Crystal, Symmetry, Method, Remark, Maximum zone-center phonon frequency (no LO-TO splitting) [1/cm], measured
tetragonal yttrium vanadium oxide YVO₄, #141, r²SCANh, without LO-TO splitting, 933, "highest zone-centre phonon 891 cm⁻¹ (powder, FT-Raman)"
rhombohedral manganese iron tantalum oxide Mn₂FeTaO₆, #146, r²SCAN+U, without LO-TO splitting, 738, -
trigonal zirconium tin oxide ZrSn₂O₆, #162, r2SCAN, without LO-TO splitting, 714, -
ZnAl2GeN4, I-42m, r²SCANh, without LO-TO splitting, 762, -
Tl2SeBr2Cl4, I4/m, HSEsol, without LO-TO splitting, 289, -
orthorhombic VMnSbO₆, #60, r²SCAN+U, without LO-TO splitting, 846, -
orthorhombic copper magnesium indium sulfide CuMg₂InS₄, #31, HSEsol, without LO-TO splitting, 365, -
tetragonal CsI₂F, #123, r²SCAN+rVV10, without LO-TO splitting, 201, -
tetragonal tin molybdenum oxide SnMoO₄, #109, HSEsol, without LO-TO splitting, 777, "SnMoO4 (P213): highest zone-centre phonon 911 cm⁻¹ (nanostructure, Raman)"
triclinic lanthanum indium telluride La₃InTe₆, #2, r²SCAN+rVV10, without LO-TO splitting, 182, -
thortveitite-type Ca₂As₂O₇, -, HSE06, without LO-TO splitting, 958, -
ZnSiAsP, I212121, HSEsol, without LO-TO splitting, 486, -